When 2H-ZnS is calculated with r2SCAN meta-GGA, the average lattice thermal conductivity at 300 K is 37.94 W/mK, the κph(300 K) perpendicular to the c axis is 37.28 W/mK, the lattice thermal conductivity κL along c at 300 K is 39.25 W/mK and the direction-averaged lattice contribution to the thermal conductivity at 300 K with every element isotopically pure is 41.96 W/mK. Experiment gives ZnS (F-43m) a thermal conductivity of 27 W/(m K) (300 K). Experiment gives ZnS (wurtzite, P63mc) a thermal conductivity of 27 W/(m K) (in the basal plane).
When HfTiO4 [#141] is calculated with r2SCAN meta-GGA, the average lattice thermal conductivity at 300 K is 2.338 W/mK, the κph(300 K) perpendicular to the c axis is 2.158 W/mK, the lattice thermal conductivity κL along c at 300 K is 2.697 W/mK and the direction-averaged lattice contribution to the thermal conductivity at 300 K with every element isotopically pure is 2.341 W/mK.
When SbSeBr [#160] is calculated with rev-vdW-DF2 (remark: doubtful), the average lattice thermal conductivity at 300 K is 2.071 W/mK, the κph(300 K) perpendicular to the c axis is 2.736 W/mK, the lattice thermal conductivity κL along c at 300 K is 0.741 W/mK and the direction-averaged lattice contribution to the thermal conductivity at 300 K with every element isotopically pure is 2.081 W/mK.
We ran PET-OMat-S (machine-learned potential) on Mg2CdO3 [P4/nmm] and found that its average lattice thermal conductivity at 300 K is 4.477 W/mK, its κph(300 K) perpendicular to the c axis is 4.935 W/mK, its lattice thermal conductivity κL along c at 300 K is 3.560 W/mK and its direction-averaged lattice contribution to the thermal conductivity at 300 K with every element isotopically pure is 4.519 W/mK.
We ran r2SCAN meta-GGA on MgCdZnO3 [P3m1] (at 5 GPa) and found that its average lattice thermal conductivity at 300 K is 13.78 W/mK, its κph(300 K) perpendicular to the c axis is 18.14 W/mK, its lattice thermal conductivity κL along c at 300 K is 5.061 W/mK and its direction-averaged lattice contribution to the thermal conductivity at 300 K with every element isotopically pure is 14.54 W/mK.
We ran r2SCAN meta-GGA on Mg4ZnSe5 [#119] and found that its average lattice thermal conductivity at 300 K is 14.61 W/mK, its κph(300 K) perpendicular to the c axis is 16.46 W/mK and its direction-averaged lattice contribution to the thermal conductivity at 300 K with every element isotopically pure is 15.63 W/mK.
We ran r2SCAN meta-GGA on AlB2As3 [#119] (pressurized to 10 GPa) (remark: doubtful: two programs disagree under PBEsol) and found that its average lattice thermal conductivity at 300 K is 109.5 W/mK, its κph(300 K) perpendicular to the c axis is 129.0 W/mK, its lattice thermal conductivity κL along c at 300 K is 70.35 W/mK and its direction-averaged lattice contribution to the thermal conductivity at 300 K with every element isotopically pure is 111.2 W/mK.
When SeO3 [#167] is calculated with PET-MAD-S 1.6 (machine-learned potential), the average lattice thermal conductivity at 300 K is 44.07 W/mK, the κph(300 K) perpendicular to the c axis is 37.07 W/mK, the lattice thermal conductivity κL along c at 300 K is 58.06 W/mK and the direction-averaged lattice contribution to the thermal conductivity at 300 K with every element isotopically pure is 45.39 W/mK.
We ran r2SCAN meta-GGA on LiInO2 [#156] and found that its average lattice thermal conductivity at 300 K is 7.784 W/mK, its κph(300 K) perpendicular to the c axis is 8.209 W/mK, its lattice thermal conductivity κL along c at 300 K is 6.935 W/mK and its direction-averaged lattice contribution to the thermal conductivity at 300 K with every element isotopically pure is 7.807 W/mK.
We ran PET-OMat-S (machine-learned potential) on AlBP2 [#31] (uniaxial [100] strain of +1.5%) and found that its average lattice thermal conductivity at 300 K is 51.64 W/mK and its direction-averaged lattice contribution to the thermal conductivity at 300 K with every element isotopically pure is 52.26 W/mK.
We ran PET-OMat-S+D3(BJ) (machine-learned potential) on zinc-blende AlAs and found that its average lattice thermal conductivity at 300 K is 74.26 W/mK and its direction-averaged lattice contribution to the thermal conductivity at 300 K with every element isotopically pure is 74.26 W/mK. In the lab, it shows a thermal conductivity of 0.8 W/(cm K) (zincblende).
We ran PET-MAD-S 1.6 (machine-learned potential) on AlSiCN [#156] (pressurized to 2 GPa) and found that its average lattice thermal conductivity at 300 K is 283.2 W/mK, its κph(300 K) perpendicular to the c axis is 310.4 W/mK, its lattice thermal conductivity κL along c at 300 K is 229.0 W/mK and its direction-averaged lattice contribution to the thermal conductivity at 300 K with every element isotopically pure is 291.5 W/mK.
When 4H-SiC (under biaxial strain of -0.5% in the (11-20) plane) is calculated with PET-OMAD-S (machine-learned potential), the average lattice thermal conductivity at 300 K is 434.0 W/mK, the κph(300 K) perpendicular to the c axis is 472.5 W/mK, the lattice thermal conductivity κL along c at 300 K is 356.8 W/mK and the direction-averaged lattice contribution to the thermal conductivity at 300 K with every element isotopically pure is 488.6 W/mK. Experiment gives SiC (4H, P63mc) a thermal conductivity of 4.8 W/(cm K) (single crystal, 5e+15 carriers per cm³, in the basal plane, 298 K, n-type, steady-state temperature difference). Experiment gives unstrained SiC (4H, P63mc) a thermal conductivity of 5 W/(cm K) and a thermal conductivity of 324 W/(m K) (single crystal, along c, 300 K, semi-insulating).
When AuGaS2 [#166] is calculated with r2SCAN meta-GGA (remark: doubtful), the average lattice thermal conductivity at 300 K is 8.392 W/mK, the lattice thermal conductivity κL along c at 300 K is 13.93 W/mK and the direction-averaged lattice contribution to the thermal conductivity at 300 K with every element isotopically pure is 8.431 W/mK.
We ran PET-MAD-S 1.6 (machine-learned potential) on GaIn2P3 [Imm2] and found that its average lattice thermal conductivity at 300 K is 39.75 W/mK and its direction-averaged lattice contribution to the thermal conductivity at 300 K with every element isotopically pure is 40.50 W/mK.
When GeC7 [#215] is calculated with DFT (PBEsol), the average lattice thermal conductivity at 300 K is 140.8 W/mK and the direction-averaged lattice contribution to the thermal conductivity at 300 K with every element isotopically pure is 175.3 W/mK.